crystal & symmetry & system & theory & remark & result & observed \\
\hline
NbMo & Cmm2 & neutral Nb monovacancy (site 3 of 3), 24-atom supercell, Nb-rich conditions & r2SCAN & - & E$_{f}$ 3.6 eV & - \\
(010) AlIn$_{5}$As$_{6}$ surface & Cm & film thickness 19.1 Å & PBEsol & - & E$_{surf}$ 0.6 J/m² & - \\
(010) CdZnSSe surface & Pmc2$_{1}$ & film thickness 7.0 Å & r2SCAN & - & CBM depth below vacuum 3.8 eV & - \\
MnCr$_{2}$O$_{4}$ & F$\bar{4}$3m & - & PW91+U & - & largest local magnetic moment (spin contribution) 4.556 μB & - \\
(010) In$_{2}$Te$_{2}$S surface & Cm & film thickness 8.5 Å & PBE & - & mean NN distance 2.613 Å; slab thickness d between the centres of the outermost atoms 8.549 Å; shortest interatomic distance 2.419 Å & - \\
NaBiCl$_{4}$ & C2/m & - & LDA & - & bulk modulus B$_{0}$ 22 GPa & - \\
LaCo$_{2}$Ge & R$\bar{3}$m & - & SevenNet-0 (machine-learned potential) & - & formation energy from the elements -0.4 eV per atom & - \\
scheelite-type ZrSiO$_{4}$ & - & - & rigid-ion Morse (force field) & - & mean atomic volume 10 Å³ per atom & volume = 9.81 Å³/atom (diffraction) \\
(100) theta-Al$_{2}$O$_{3}$ surface & - & film thickness 5.8 Å & LDA & - & ionization potential (IP) 7.3 eV & - \\
MoSi$_{3}$C$_{4}$ & Cm & P replacing Si (site 5 of 6), 1 out of 12 & r2SCAN & - & energy of substitution 1.2 eV & - \\
MgHg2ZnS4 & Pmm2 & - & PBEsol & - & formation energy from the elements -0.6 eV per atom & - \\
Al5P4As & I-4 & neutral Al interstitial, 40-atom cell, from the pure elements & r2SCAN & - & E$_{f}$ 4.5 eV & - \\
Mg$_{2}$Zn$_{3}$O$_{5}$ & Imm2 & - & HSE06@PBE & - & calculated largest eigenvalue gap in the neighborhood of the Fermi level 3.399 eV; calculated energy gap between occupied and unoccupied states 3.399 eV & Zn0.6Mg0.4O (alloy, wurtzite, P63mc): optical gap = 4.35 eV (film, 298 K, direct-gap plot, excitonic edge, barrier layer, optical transmittance) \\
SnSSe & P21/m & sheet, 1 layer & r²SCAN+rVV10 & - & CBM depth below vacuum 5.2 eV & - \\
(110) Fe$_{2}$CoNi surface & Pmmm & film thickness 4.0 Å & PBEsol & - & mean NN distance 2.329 Å; slab thickness d between the centres of the outermost atoms 2.189 Å; shortest interatomic distance 2.314 Å & - \\
BaSrNb$_{6}$O$_{12}$ & R3m & - & r2SCAN & - & formation energy from the elements -2.4 eV per atom & - \\
InGa$_{5}$As$_{2}$Sb$_{4}$ & P3m1 & neutral Sb monovacancy (site 4 of 4), 36-site supercell, all Δμ = 0 relative to the elemental phases & PBEsol+D3(BJ) & doubtful: it includes the strain energy of another functional's geometry & E$_{f}$ 3.0 eV & - \\
Ba2LaSbO6 & C2/m & (010) surface, 6.1 Å film & PBE+D3(BJ) & - & CBM depth below vacuum 2.0 eV & - \\
TiTaRu$_{2}$ & P4/mmm & - & PBEsol & - & mean atomic volume 15 Å³ per atom & - \\
ZnO & F-43m & neutral H interstitial, 32-atom cell & PBE+D3(BJ) & - & calculated largest eigenvalue gap in the neighborhood of the Fermi level 0.821 eV; calculated energy gap between occupied and unoccupied states 0.000 eV & undoped ZnO (zinc blende, F-43m): band gap = 3.27 eV \\
PtAl & - & (001)-cut slab, thickness: approx. 7 Å & r2SCAN & - & vacuum work function 4.6 eV & - \\
Hf$_{2}$ZrS$_{4}$Se$_{2}$ & C2/m & - & PBE+D3(BJ) & - & length of lattice vector a 13.42 Å; b 3.651 Å; c-axis length 8.577 Å & - \\
α-RbC$_{2}$N$_{3}$ & - & - & PBEsol & - & calculated band gap 4.6 eV & - \\
ZrTa2Nb3N6 & Cm & neutral N vacancy (next to 3 Nb and 3 Ta), 36-atom cell & PBEsol & - & electronic density of states near the Fermi level (within about 0.4 eV) 0.319 states/eV per atom & - \\
Sr$_{4}$Te$_{3}$S & Pm$\bar{3}$m & K replacing Sr (next to 6 Te), 1 out of 16 & r2SCAN & - & length of lattice vector a 6.575 Å; mean dopant-site bond length (CN = 6) 3.346 Å; ΔV/V (per-atom volumes) 0.363 % & - \\
Mo & - & substitutional Zn dopant, 1 out of 32 & PBEsol & - & electronic density of states near the Fermi level (within about 0.4 eV) 0.636 states/eV per atom & - \\
(010) LiAgTa$_{2}$Te$_{6}$ surface & C2/m & film thickness 3.7 Å & PBE & - & CBM depth below vacuum 4.4 eV & - \\
brookite TiO2 & Pbca & (010) surface, 13.8 Å film & PBEsol & - & mean NN distance 1.862 Å; slab thickness d between the centres of the outermost atoms 13.36 Å; shortest interatomic distance 1.781 Å & - \\
Sc$_{6}$In$_{2}$GaN$_{9}$ & P$\bar{3}$1m & neutral N monovacancy (site 1 of 3), 36-site supercell, all Δμ = 0 relative to the elemental phases & PBEsol & doubtful: it includes the strain energy of another functional's geometry & E$_{f}$ 2.8 eV & - \\
Mg$_{6}$LuSc & P$\bar{6}$m2 & neutral Mg monovacancy (site 2 of 2), 24-atom simulation cell & PBEsol & - & electronic density of states near the Fermi level (within about 0.4 eV) 0.820 states/eV per atom & - \\
InS & - & P replacing S in a sheet, 12.5% P-doped & PBEsol & - & largest local magnetic moment (spin contribution) 0.174 μB & - \\
Zr$_{2}$GeSi$_{3}$O$_{12}$ & P2 & - & MACE-MPA-0+D3(BJ) (machine-learned potential) & - & max. Γ phonon freq. (computed cell) 1029 cm^-1 & - \\